Simulation summary

We ran HSEsol on a (010)-oriented film of TlF (t ≈ 9 Å, outermost Tl atoms replaced with K) and found that its calculated lowest direct bandgap is 4.559 eV.
We ran HISS on the (100) surface of CdHg4S2Se3 (Imm2) (6.4 Å film) and found that its calculated lowest direct bandgap is 1.890 eV.
We ran r2SCAN meta-GGA on the (11-20) face of trigonal Cs2PtF6 (P-3m1, trigonal) (thickness t = 9.3 Å) and found that its calculated lowest direct bandgap is 2.411 eV.
When the (100) surface of CaMgBi (I4/mmm) (4.5 Å film) is calculated with HSE06 hybrid DFT, the calculated lowest direct bandgap is 0.540 eV.
When monoclinic Nb2Mo2S3Se5 (Cm, monoclinic) is calculated with HISS (remark: doubtful), the calculated lowest direct bandgap is 0.582 eV.
We ran r2SCAN meta-GGA on orthorhombic Ag2CdSiS2Se2 (Fmm2, orthorhombic) and found that its calculated lowest direct bandgap is 1.126 eV.
We ran DFT (PBEsol) on the (010) face of monoclinic In2Ga2STe5 (Cm, monoclinic) (thickness t = 4.2 Å) and found that its calculated lowest direct bandgap is 1.472 eV.
When the (001) face of monoclinic CsAuSe2S (C2/c, monoclinic) (thickness t = 10.6 Å) is calculated with r²SCAN+D3(BJ)+SOC, the calculated lowest direct bandgap is 1.948 eV.
We ran HSE06 hybrid DFT on monoclinic K2PbSn2Se4 (C2/m, monoclinic) and found that its calculated lowest direct bandgap is 1.240 eV.
We ran LAK on trirutile-type MgBi2O6 and found that its calculated lowest direct bandgap is 0.361 eV. Measurements on MgBi2O6 (P42/mnm) find a band gap of 1.8 eV (powder, optical band gap).
We ran GW (G₀W₀@r²SCAN) on the (010) face of orthorhombic MgHg2Se3 (Imm2, orthorhombic) (thickness t = 12.9 Å) and found that its calculated lowest direct bandgap is 2.005 eV.
We ran DFT-LDA on a (100)-oriented film of K2NaNbSe4 (around 12 Å in thickness, indices relative to the ordered structure's axes) and found that its calculated lowest direct bandgap is 1.554 eV.